PBEsol+DMFT run on Co1 In1 Ni1 Sb1 (Pmma), +3% biaxial strain in the (100) plane, other dimensions held finished: calculated band gap = 0.0 eV
r2SCAN+rVV10 run on PdPtCu2O4 (P2/m), -3% uniaxial strain along [001], other dimensions held finished: calculated band gap = 0.0 eV
MS-PBEl run on Pb1 Se6 Sn4 Zn1 (P2/m) finished: calculated band gap = 0.0 eV
HSE06 hybrid DFT run on Ba1 Nb1 O6 Pb1 Ti1 (I4/mmm), at 4.5 GPa finished: calculated band gap = 0.0 eV
r2SCAN meta-GGA run on β-Sn, +2.4% uniaxial strain along [001] finished: calculated band gap = 0.0 eV; vs experiment: unstrained Sn (I41/amd): band gap 0 eV (a metal, no gap)
HSE06 hybrid DFT run on Mn1 Pt1 Sn1 (F4̄3m), on the lattice of UPtSn finished: calculated band gap = 0.0 eV
HSE06 hybrid DFT run on Mn2 O3 (R3̄), -3% biaxial strain in the (0001) plane finished: calculated band gap = 0.5 eV; vs experiment: unstrained Mn2 O3 (ζ, perovskite, P-1): band gap 0.45 eV (direct)
r2SCAN meta-GGA run on Mo1 Nb4 Zr4 (I4/mmm) finished: calculated band gap = 0.0 eV
AK13 run on Ga4 S1 Se3 (P6₃mc), at 3 GPa finished: calculated band gap = 2.0 eV
r2SCAN-L run on Pd1 Pt1 S6 Si2 (Cm) finished: calculated band gap = 1.3 eV
DFT (PBEsol) run on Al2Se3 (Pna21) finished: calculated band gap = 1.0 eV; vs experiment: Al2Se3 (wurtzite, P63mc): band gap 3.1 eV (298 K)
HSEsol run on 2H-CuAlO2 (P63/mmc), +1.5% biaxial strain in the (10-10) plane, other dimensions held finished: calculated band gap = 3.3 eV
DFT (PBEsol) run on rock-salt CdS, -3% biaxial strain in the (110) plane finished: calculated band gap = 0.0 eV; vs experiment: unstrained CdS (P63mc): band gap 2.4 eV (295 K)
HSE06 hybrid DFT run on Bi3 In4 Sb1 Sn4 (P4̄3m), at 2 GPa finished: calculated band gap = 0.0 eV
HSE06 hybrid DFT run on ZnGeSb2 (R3m) finished: calculated band gap = 0.0 eV
HSE06 hybrid DFT run on LaPd4Ag (F-43m) finished: calculated band gap = 0.0 eV
HSE06 hybrid DFT run on Mg2Cd3S3Se2 (Imm2), +1% uniaxial strain along [001], other dimensions held finished: calculated band gap = 2.3 eV
DFT (PBEsol) run on LaCr2AlO6 (R3) (remark: not the ground state) finished: calculated band gap = 1.1 eV
DFT (PBEsol) run on Au1 Mn3 N1 (P4̄m2) finished: calculated band gap = 0.0 eV
HSE06 hybrid DFT run on Hf2 La2 O5 Se2 (I4/mmm), +0.75% biaxial strain in the (001) plane finished: calculated band gap = 2.9 eV
DFT-LDA run on TiOsFeAl (F-43m), +3.6% biaxial strain in the (001) plane, other dimensions held finished: calculated band gap = 0.0 eV
AM05 run on Au5 Mo3 (Pmm2), on the lattice of Mo3Pd5 finished: calculated band gap = 0.0 eV
GW (G0W0@r2SCAN) run on I1 N3 Pb1 (P2₁/m) finished: calculated band gap = 3.4 eV
r2SCANh+SOC run on Al2 As3 B4 P1 Sb2 (Cm), +3% uniaxial strain along [010] finished: calculated band gap = 0.9 eV
HSE06 hybrid DFT run on La2 Ni1 Sb1 (Pnma) finished: calculated band gap = 0.0 eV
r2SCANh run on Bi1 Fe1 O6 Tl2 (R3) (remark: not the ground state) finished: calculated band gap = 1.5 eV
PBEsol+SOC run on Ag1 Al3 Pr1 (I4mm), +1.5% biaxial strain in the (100) plane finished: calculated band gap = 0.0 eV
DFT (PBEsol) run on S1 Zn1 (P6₃mc), at 10 GPa finished: calculated band gap = 2.5 eV; vs experiment: S1 Zn1 (phase not stated) at ambient pressure: band gap 3.54 eV (300 K, direct)
DD-r2SCANH run on C₄H₄N₂O₃ (P1̄), at 1.5 GPa finished: calculated band gap = 5.1 eV
HISS run on C4 Hf1 W2 Zr1 (P2/m) finished: calculated band gap = 0.0 eV
HSE06 hybrid DFT run on Rh2SiAs (Pmc21) finished: calculated band gap = 0.0 eV
HSEsol run on Se2 W1 (P6̄m2), at 1 GPa finished: calculated band gap = 1.5 eV; vs experiment: Se2 W1 (P63/mmc) at ambient pressure: band gap 1.25 eV (an indirect gap, at an unstated temperature)